DFT results

Formula; Symmetry; Case; Functional; Remark; Result; experimental value
strontium monogermanide; P2_12_12_1, #19; (102) facet; r²SCAN; -; surface energy 0.59 J m⁻²; -
SnGe2S6; Fdd2, #43; (110) facet; r2SCAN+rVV10; -; surface energy 0.48 J m⁻²; -
TlBi2; P6/mmm, #191; (10-10) facet; r2SCAN+rVV10; -; surface energy 0.47 J m⁻²; -
Sr3AlHO4; I4/mcm; -; HSE06; -; calculated lowest direct bandgap 6.06 eV; -
Ta4Re3Pd; P4/mmm, #123; (001) facet; r²SCAN; -; WF 4.07 eV; -
Ba4AsO2; R-3m, #166; -; rev-vdW-DF2; -; "theoretical density 4.85 g/cm³; signed distance to the hull of all other phases (positive above) 198 meV/atom; DOS(E_F) 0.21 per eV per atom"; -
AgSc15O16(SeO3)8; P1, #1; -; r²SCAN; -; maximum local magnetic moment 0.74 μB; -
Rh3Ge2; P-3m1; (01-11) surface; r²SCAN; -; WF 4.76 eV; -
In2SbTe; P4/mmm, #123; (111) facet; r2SCAN+rVV10; -; surface energy 0.52 J m⁻²; -
nickel dichromate; Cmcm, #63; -; r2SCAN+U+rVV10; -; heat of formation -1.49 eV/atom; -
VRe4B3; I4/mcm, #140; -; PBEsol; -; magnetic moment per atom 0.00 μ_B/atom; -
MnHg8P14S; Cm, #8; -; HSE06; -; calculated bandgap energy 0.00 eV; -
LiCaCuSi; Pmmn, #59; (010) facet; r²SCAN; -; WF 1.90 eV; -
sodium zinc orthosilicate; Pc, #7; -; HSE06; -; calculated lowest direct bandgap 5.30 eV; -
NaBa8Cu3(AsO4)7(SO4); P1, #1; -; r2SCAN+U; -; average volume per atom 17.4 Å³/atom; -
Ag5Al6O12; P-62m, #189; -; r²SCAN; -; bulk elastic modulus 156 GPa; -
Mg9PtAu8Sn9; I-4m2; -; r²SCAN; -; bulk elastic modulus 81 GPa; -
CaBiO2Cl; P2_1/m, #11; -; r2SCAN+rVV10; -; calculated bandgap energy 3.92 eV; -
CuZnSi3N5; P2_1, #4; (10-1) facet; r²SCAN; may be polar; surface energy 2.06 J m⁻²; -
Ti4Re3Pd; P4/mmm; (201) surface; r²SCAN; -; surface energy 2.76 J m⁻²; -
LiCaAlN2; P2_1/c, #14; -; r²SCAN; -; bulk elastic modulus 118 GPa; -
ordered Mg0.75Cd0.25VF4; Imm2, #44; -; r2SCAN+U; -; average volume per atom 12.2 Å³/atom; -
TaNb2SnC2; P63/mmc; (0001) surface; r²SCAN; -; WF 4.81 eV; -
HfTaC2; R-3m, #166; -; r²SCAN; -; "theoretical density 13.58 g/cm³; signed distance to the hull of all other phases (positive above) -14 meV/atom; energy of cohesion 8.32 eV/atom; DOS(E_F) 0.27 per eV per atom"; Ta0.5Hf0.5C (alloy, rock salt, Fm-3m): density = 13.6 g/cm³ (X-ray diffraction)
Mo2Pd; P-1, #2; -; r²SCAN; -; bulk elastic modulus 237 GPa; -
Li3InV2O8; R3, #146; -; r²SCAN; -; "shear modulus 20 GPa; elastic modulus (E) 54 GPa"; -
Ti6NiPd; F4_132, #210; -; r²SCAN; the magnetic order is undecided; magnetic moment per atom 0.00 μ_B/atom; -
MoAs2Se; P-1, #2; (103) facet; r²SCAN; -; surface energy 0.57 J m⁻²; -
Hf3Pt3CuInSn2; Imm2, #44; (100) facet; r²SCAN; -; surface energy 1.76 J m⁻²; -
GdBiO3; P21/m; -; HSE06; -; calculated bandgap energy 3.32 eV; GdBiO3 (fluorite-type cubic, Fm-3m): band gap = 2.25 eV (powder, UV-Vis diffuse reflectance)
MgZrN2; R3m, #160; -; r²SCAN; -; average volume per atom 12.2 Å³/atom; -
GaAlSe3; P-3m1, #164; -; r2SCAN+rVV10; -; magnetic moment per atom 0.00 μ_B/atom; -